## monoclinic ordered CuIn₀.₅Al₀.₅O₂ (P2/m), P = 3 GPa
DFT (LDA) results
volume: 11.3 Å³/atom

## rhombohedral SmAgSe₂ (R3̄m)
DFT-PBEsol results
volume: 23.3 Å³/atom

## 27H-SiC, uniaxial strain ∥ [112̄0]: -0.5%
DFT-r2SCAN results
volume: 10.3 Å³/atom
expt.: unstrained SiC (24-layer polytype, R3m): volume 10.37 Å³/atom (diffraction)

## BaIrIn2 (Cmcm), +1% biaxial strain in the (001) plane
DFT-r2SCAN results
volume: 26.6 Å³/atom
expt.: unstrained BaIrIn2 (Cmcm): volume 25.71 Å³/atom (diffraction)

## rhombohedral Cu₃K₂RbP₂ (R3̄m), uniaxial strain ∥ [112̄0]: +1.5%
PBE0 results
volume: 24.5 Å³/atom

## Ruddlesden-Popper SnBa₂O₄
rigid-ion Morse (force field) results
volume: 16.4 Å³/atom
expt.: volume 16.17 Å³/atom (diffraction)

## PbSnBi2 (I-42d)
DFT-r2SCAN results
volume: 43.7 Å³/atom

## orthorhombic Pt₄Zr₂HfGe₄ (Immm), P = 4 GPa
DFT-r2SCAN results
volume: 16.8 Å³/atom

## cubic MnCrNb₂ (Fm3̄m)
SCAN+rVV10 results
volume: 14.3 Å³/atom

## orthorhombic Ni₂CoFe₄ (Fmm2)
PET-OMat-S (machine-learned potential) results
volume: 11.3 Å³/atom

## tetragonal Ga₂ZnIr₂Co₂Fe (P4mm)
DFT-PBEsol results
volume: 12.4 Å³/atom

## WRh2Al (P4/mmm), +2% biaxial strain in the (100) plane
DFT-r2SCAN results
volume: 14.3 Å³/atom